Simulation summary

## tetragonal BaHI [P4/nmm], strained +3.38% in shear between [100] and [001]
LDA results
average nearest-neighbor distance: 2.878 Å
shortest H nearest-neighbour distance: 2.630 Å
maximum first-shell bond length around hydrogen: 2.660 Å

## tetragonal PbSnC₂ [P4̄m2]
HSE06+D3(BJ) results
theoretical E_g: 0.51 eV

## Pd
SCAN results
atomic volume: 14.9 Å³/atom
experiment: volume = 14.75 Å³/atom (diffraction)

## monoclinic Sn₃Si₅ [Cm], constrained to the Ge₃Si₅ lattice
PBEsol results
average nearest-neighbor distance: 2.314 Å
average distance from the Sn site to its 4 nearest neighbors: 2.481 Å

## t-ZrO₂
HSE06 results
theoretical E_g: 5.73 eV
experiment: band gap = 5.8 eV (tetragonal)

## rhombohedral SnSi₃O₈ [R3m]
HSE06 results
theoretical E_g: 5.03 eV

## beta-HgS
r2SCAN results
mass per unit volume: 7.380 g/cc
average nearest-neighbor distance: 2.571 Å
cell parameter a: 5.938 Å
minimum distance from Hg to any other atom: 2.571 Å
experiment: density = 7730 kg/m³ (β, 298 K), a = 5.85 Å (cF8)

## Na3Hg [Fm-3m]
PBEsol results
DOS within ~0.2 eV of E_F: 0.413 states/eV per atom
average electron speed at the Fermi level: 8.038 10⁵ m/s

## orthorhombic HfTa₂Ge₆ [C222]
SCAN results
DOS within ~0.2 eV of E_F: 0.244 states/eV per atom

## orthorhombic AlNbO₄ [Cmmm]
PBE results
atomic volume: 10.6 Å³/atom

## NiAs-type CrSb [P6₃/mmc], antiferromagnetic order between adjacent (0001) planes
SCAN results
DOS within ~0.4 eV of E_F: 0.315 states/eV per atom
largest on-site spin moment: 3.147 μ_B
experiment: CrSb (P63/mmc): ordered moment = 2.84 μB (for Cr, 290 K)

## trigonal Ag₂PbAsI [P3m1]
PBE results
atomic volume: 28.9 Å³/atom

## cubic BaPbO₃
LDA results
bulk modulus K: 128 GPa

## tetragonal PbTiO3 [P4mm]
GW (G0W0@PBE) results
theoretical E_g: 3.48 eV

## matlockite (PbFCl) [P4/nmm]
r2SCAN results
mass per unit volume: 7.106 g/cc
average nearest-neighbor distance: 2.719 Å
cell parameter a: 4.107 Å
c lattice constant: 7.251 Å
average distance from the Pb site to its 4 nearest neighbors: 2.535 Å
experiment: density = 7.05 g/cm³ (matlockite), a = 4.106, c = 7.23 Å (matlockite, 299 K, X-ray diffraction)

## monoclinic SnGeSi₂O₈ [Pm], biaxially strained by -2% in the (010) plane
PBE results
cell parameter a: 4.327 Å
cell parameter along the b axis: 2.932 Å
c lattice constant: 8.805 Å
mass per unit volume: 5.581 g/cc
average nearest-neighbor distance: 1.832 Å
shortest O nearest-neighbour distance: 1.766 Å

## rhombohedral Zr₃Ge₃N₈ [R3], biaxially strained by -2% in the (0001) plane
PET-MAD-S 1.6 (machine-learned potential) results
E_strain: 9.129 meV atom⁻¹
mean in-plane stress σ_∥ (positive = tensile): -6.280 GPa

## trigonal Hg₂Zn₆S₇Se [P3m1], (112̄0)-plane biaxial strain: +2%, cell clamped out of plane
SevenNet-0 (machine-learned potential) results
E_strain: 7.465 meV atom⁻¹
mean in-plane stress σ_∥ (positive = tensile): 2.564 GPa

## hexagonal Al₄SbPS₃ [P6̄m2]
r2SCAN results
ΔH_f: -0.43 eV atom⁻¹

## cubic Ba₂ZrTiO₆ [Fm3̄m], biaxially strained by +1.5% in the (001) plane
SCAN results
conduction-band effective mass: 0.68 m_e

## 1T-TiSe2 [P-3m1]
PBE+D3(BJ) results
DOS within ~0.2 eV of E_F: 0.315 states/eV per atom
average electron speed at the Fermi level: 4.197 10⁵ m/s
G_H: 31.18 GPa
Young's modulus (Voigt–Reuss–Hill average): 75.79 GPa
C11: 117.6 GPa
C12: 25.62 GPa
experiment: C11 = 120 GPa (trigonal, single crystal, inelastic neutron scattering), C12 = 42 GPa

## triclinic SnSiGeO₆ [P1], biaxially strained by -3% in the (001) plane
r2SCAN+rVV10 results
conduction-band effective mass: 0.45 m_e

## stannite Cu2HgSnSe4 [I-42m]
PET-OMat-S (machine-learned potential) results
atomic volume: 25.5 Å³/atom
experiment: volume = 24.25 Å³/atom (diffraction)

## hexagonal HfN [P6̄m2]
LDA results
remark: doubtful: it includes the strain energy of another functional's geometry
total energy with respect to the P63/mmc structure: 378.3 meV atom⁻¹

## trigonal Ga₃N₂As [P3m1]
PBE results
atomic volume: 15.6 Å³/atom

## rhombohedral InAlZnO₄ [R3m]
PBE results
conduction-band effective mass: 0.25 m_e

## cubic Sn₄Se₃S [Pm3̄m]
HSE06@PBE results
remark: doubtful: the step to a band edge, which was taken from another method's bands, may not hold here
theoretical E_g: 0.00 eV
experiment: Sn4Se3S (alloy, Pnma): band gap = 0.99 eV (77 K)

## NiAg2Cu4 [I4mm], at 4 GPa
vdW-DF-cx results
DOS within ~0.2 eV of E_F: 0.336 states/eV per atom

## InAl3P2As2 [Pm], +2.4% biaxial strain in the (001) plane, other dimensions held
PBE results
remark: doubtful
mean electronic dielectric constant ε_∞: 10.15
orientationally averaged refractive index in the long-wavelength limit: 3.185

## Bi₂Te₂Se, free-standing 2D crystal, biaxially strained in plane by +3%
PBE+D3(BJ) results
conduction-band effective mass: 0.09 m_e

## Sc2GaAlN4 [R3m], at 9 GPa
LDA results
conduction-band effective mass: 0.34 m_e

## rhombohedral W₃Mo [R3̄m], biaxially strained by +1.2% in the (112̄0) plane
r2SCAN results
DOS within ~0.2 eV of E_F: 0.435 states/eV per atom
average electron speed at the Fermi level: 7.975 10⁵ m/s
E_strain: 7.479 meV atom⁻¹
mean in-plane stress σ_∥ (positive = tensile): 6.228 GPa